Simulation summary

At the HSE level, Al3 Co1 Hf1 Ni2 Zr2 (Amm2) ((001) in-plane biaxial strain of +2%) shows a volume per atom of 15.9 Å^3/atom.
According to r²SCAN, PuIn2 (Fd-3m) has a volume per atom of 25.7 Å^3/atom.
At the BEEF-vdW level, Sr2CaBN3 (P4/mmm) shows a volume per atom of 17.1 Å^3/atom.
According to HSE, ordered Fe₂In₀.₅Ga₀.₅N (P6̄m2) (remark: doubtful) has a volume per atom of 13.3 Å^3/atom.
At the GGA-PBEsol level, F3 Ga1 H3 N1 (Aem2) shows a volume per atom of 9.0 Å^3/atom. Experiment gives it a volume of 9.14 Å³/atom (diffraction).
According to r2SCAN+rVV10, As4 S2 Se1 (R3̄m) has a volume per atom of 21.7 Å^3/atom.
At the PET-OMAD-S (machine-learned potential) level, Au2 Nb3 (I4/mmm) (uniaxial strain ε = +3% along [001]) shows a volume per atom of 17.4 Å^3/atom. Experimentally, unstrained Au2 Nb3 (I4/mmm) has a volume of 17.34 Å³/atom (diffraction).
At the CHGNet 0.3.0 (machine-learned potential) level, Bi2VAsO8 (I-4) shows a volume per atom of 13.1 Å^3/atom.
At the r²SCAN level, Cu1 O4 Rb1 W1 (I4̄) ((001) in-plane biaxial strain of +3%) shows a volume per atom of 19.5 Å^3/atom.
According to PET-OMat-S (machine-learned potential), ScCu4P2 (P42/mnm) has a volume per atom of 13.4 Å^3/atom.
At the SG4 level, P2 Sc1 Zr1 (R3̄m) (uniaxial strain ε = +1.2% along [0001]) shows a volume per atom of 18.0 Å^3/atom.
At the r2SCAN+rVV10 level, Br6 Cd1 Pb2 (R3̄m) shows a volume per atom of 32.7 Å^3/atom.